When the silver bismuth oxide AgBiO$_{2}$ [C2/m] is calculated with HSE06@PBE, the calculated minimum direct energy gap is 3.011 eV.

We ran DFT-HSE06 on Mo$_{2}$W$_{2}$Se$_{7}$Te [P3m1] and found that its calculated minimum direct energy gap is 1.217 eV.

We ran DFT-PBEsol on ordered In$_{0.625}$Sc$_{0.375}$N [Cmm2] (ε$_{biax}$ = -1.5% in the (010) plane) and found that its calculated minimum direct energy gap is 0.886 eV.

We ran GW (G0W0@PBE) on ordered AlAs$_{0.5}$Sb$_{0.5}$ [R3m] ([11$\bar{2}$0] axis strained uniaxially by +3%) and found that its calculated minimum direct energy gap is 0.901 eV.

When the scandium zinc aluminum oxide ScZnAlO$_{4}$ [R3m] (ε$_{biax}$ = +1% in the (0001) plane) is calculated with PW91, the calculated minimum direct energy gap is 3.317 eV.

We ran DFT-PBE on Ga4PAs3 [P3m1] (at 1.5 GPa) and found that its calculated minimum direct energy gap is 0.572 eV. In experiments on Ga4PAs3 (alloy, F-43m), the band gap is 1.72 eV (film, photoluminescence).

When the hafnium tin sulfide HfSnS$_{4}$ [P$\bar{3}$m1] (ε = +1.6% along [11$\bar{2}$0], all other strain components zero) is calculated with HSE06@PBE, the calculated minimum direct energy gap is 2.619 eV.

We ran DFT-HSE06 on ordered Ge$_{0.25}$Si$_{0.75}$O$_{2}$ [R3m] and found that its calculated minimum direct energy gap is 6.635 eV.

We ran DFT (LDA) on Mo2Se3Te [P3m1] (-2.25% biaxial strain in the (0001) plane) and found that its calculated minimum direct energy gap is 1.093 eV. In the lab, Mo2Se3Te (alloy, P63/mmc) shows an optical gap of 1.42 eV (1 layer, photoluminescence peak).

We ran HSE06@PBE on the cadmium zinc oxide CdZn$_{5}$O$_{6}$ [P3m1] ((0001) biaxial strain, ε$_{∥}$ = +1%, ε$_{⊥}$ = 0) and found that its calculated minimum direct energy gap is 1.715 eV.

When YGaBN$_{3}$ [Cmcm] is calculated with DFT (LDA), the calculated minimum direct energy gap is 0.577 eV.

We ran GW (G0W0@PBE) on rock-salt CsCl [Fm-3m] and found that its calculated minimum direct energy gap is 7.659 eV. Measurements on CsCl (Pm-3m) find a band gap of 8.3 eV.

We ran GW (G0W0@PBE) on Ba2TiSnO6 [Fm-3m] and found that its calculated minimum direct energy gap is 4.732 eV.

When the gallium aluminum oxide GaAlO$_{3}$ [R3c] (ε$_{biax}$ = +1.6% in the (0001) plane) is calculated with DFT-PBE, the calculated minimum direct energy gap is 3.426 eV. In the lab, GaAlO3 (alloy, R-3c) shows a band gap of 6.45 eV (film, XPS energy-loss onset).

When InAl3N4 [Pm] (on the lattice of InGa3N4) is calculated with PBEsol0, the calculated minimum direct energy gap is 3.469 eV.

We ran PBE0@PBE on CaMg2PBi [P3m1] (+2.4% biaxial strain in the (11-20) plane) and found that its calculated minimum direct energy gap is 1.585 eV.

We ran DFT (LDA) on ordered Mg$_{0.75}$Zn$_{0.25}$Te [Cmmm] and found that its calculated minimum direct energy gap is 0.416 eV.

We ran GW (G0W0@PBEsol) on zinc-blende ZnS [F$\bar{4}$3m] (under 1.5 GPa) and found that its calculated minimum direct energy gap is 3.171 eV. Experimentally, ZnS (β, F-43m) at ambient pressure has a band gap of 3.6 eV (0 K).

We ran GW (G0W0@PBE) on TlCsI₂ [#123] and found that its calculated minimum direct energy gap is 4.202 eV.

When WMoO6 [P21] (-3% biaxial strain in the (001) plane) is calculated with rSCAN, the calculated minimum direct energy gap is 1.791 eV.

When rock-salt ZnO is calculated with HSEsol, the calculated minimum direct energy gap is 3.863 eV. In the lab, ZnO (wurtzite, P63mc) shows a band gap of 3.37 eV.

We ran GW (G0W0@PBE) on wurtzite InP [P6$_{3}$mc] (ε$_{biax}$ = -3% in the (11$\bar{2}$0) plane) and found that its calculated minimum direct energy gap is 1.402 eV. When InP (P63mc) is measured, the band gap is 1.42 eV (nanostructure, 300 K, photoluminescence).

When the potassium tantalum bismuth oxide K$_{2}$TaBiO$_{6}$ [Fm$\bar{3}$m] is calculated with DFT-r2SCAN, the calculated minimum direct energy gap is 1.171 eV.

We ran DFT-r2SCAN on ordered Ge$_{0.5}$Si$_{0.5}$O$_{2}$ [P321] (ε$_{biax}$ = -2% in the (0001) plane) and found that its calculated minimum direct energy gap is 4.713 eV.